DFT results

| Crystal | Symmetry | System | Functional | Remark | Theoretical E_gap [eV] | lab value |
|---|---|---|---|---|---|---|
| trigonal Na₄Li₂Sc₄S₉ | P3m1, trigonal | spin polarization neglected | r2SCAN | - | 0.61 | - |
| rhombohedral Bi₃GaO₆ | R3, rhombohedral | - | HSE06 | - | 3.01 | - |
| CsTm(SO4)2 | P-3m1 | - | HSE06 | 4f levels left out | 7.49 | - |
| orthorhombic RbHgScF₆ | Pmmm, orthorhombic | spin polarization neglected | r2SCAN+rVV10 | - | 2.84 | - |
| cubic Cs₃GaCl₆ | F4̄3m, cubic | - | r2SCAN | - | 4.25 | - |
| SrPbO2 | Fdd2 | - | HSE06 | - | 2.35 | - |
| titanium dioxide-II | - | - | r2SCANh | - | 3.94 | TiO2 (Pbcn): band gap 3.18 eV (powder, nanostructure, valence-loss EELS and UV-VIS diffuse reflectance) |
| LiCd2InTe4 | I-42m | - | DD-r2SCANH with spin-orbit coupling | - | 2.07 | - |